Computed values

Crystal	Symmetry	Functional	Volume per atom [Å3/atom]	experiment
zinc-blende AlP	F-43m	LAK	20.8	-
Ge2SiN4	P21/m	MACE-MPA-0 (machine-learned potential)	11.9	-
B4Sb3As	P-43m	PBEsol	16.7	-
Sr$_{2}$OS	R$\bar{3}$m, rhombohedral	PET-MAD-S 1.6+D3(BJ) (machine-learned potential)	21.6	-
CdH$_{2}$O$_{2}$	P$\bar{3}$m1, trigonal	rev-vdW-DF2	10.0	CdH2O2 (Cm): volume 9.85 Å³/atom (diffraction)
Pt$_{6}$ZnAl	P4/mmm, tetragonal	PBEsol	14.5	-
half-Heusler ZrCoBi	-	PBEsol	19.3	-
NaBaP	P$\bar{6}$2m, hexagonal	PBEsol	27.5	volume 28.37 Å³/atom (diffraction)
Mg$_{3}$Cd$_{3}$S$_{3}$TeSe$_{2}$	P31m, trigonal	PBE	27.5	-
InAlCTe	R3m, rhombohedral	PBEsol	22.0	-
In$_{4}$GaBP$_{3}$As$_{3}$	Cm, monoclinic	PET-MAD-S 1.6 (machine-learned potential)	23.2	-
PbSn$_{4}$Te$_{5}$	I4/mmm, tetragonal	PET-MAD-S 1.6 (machine-learned potential)	33.1	-